Calculated properties

Compound & Space group & System & Theory & Remark & Result & measured \\
\hline
Ag & - & substitutional Mg impurity (Mg$_\text{Ag}$), 1 of 27 replaced & PET-MAD-S 1.6 (machine-learned potential) & - & energy of substitution -0.5 eV & - \\
ZrMoS$_{4}$ & P$\bar{6}$m2 & neutral S monovacancy (V$_\text{S}$) (next to 3 Mo), 24-atom simulation cell & PBE+D3(BJ) & doubtful & density of electronic states g(E) within roughly 0.4 eV on either side of the Fermi level 0.343 states/eV per atom & - \\
GeSe$_{2}$ & Fdd2 & - & PBEsol & - & volume per atom 29 Å³/atom & - \\
ZrSSe & P$\bar{3}$m1 & two-dimensional crystal, 2L & LDA & - & ionization potential (IP) 5.9 eV & - \\
BaSi6N8O & Cm & V substituting for Si (next to 3 N and 1 O), 1 in 12 & r2SCAN+rVV10 & doubtful: it includes the strain energy of another functional's geometry & energy of substitution 2.2 eV & - \\
1T-HfSe2 & P-3m1 & sheet, 4 layers & LDA & - & computed minimum direct band gap 1.220 eV & bulk HfSe2 (1T, P-3m1): smallest direct gap = 2.02 eV (reflectivity) \\
D03-ordered Fe$_{3}$Al & - & (110) face, 4.0 Å thick film & PBEsol & - & specific surface energy 2.4 J/m^2 & - \\
LiOH & P4/nmm & two-dimensional crystal, 5L & r2SCAN+D4 & - & CBM depth below vacuum 0.6 eV & - \\
GeSi$_{2}$O$_{6}$ & C2 & Si-site Al (Al$_\text{Si}$), Al doping level: 25% & PBE & - & lattice constant a 8.869 angstrom; cell length b 5.112 angstrom; c 5.751 angstrom; average of the 4 shortest interatomic distances from the doping site 1.753 angstrom; ΔV$_{atom}$/V$_{atom}$ 6.273 % & - \\
Cu$_{2}$O & Pn$\bar{3}$m & (111) face, 7.3 Å thick film & PBEsol & - & specific surface energy 0.9 J/m^2 & - \\
Hg$_{4}$ZnTe$_{5}$ & Imm2 & - & LDA & - & volume per atom 32 Å³/atom & - \\
TaNbN$_{2}$ & P$\bar{6}$m2 & - & PET-OMat-S (machine-learned potential) & - & volume per atom 11 Å³/atom & - \\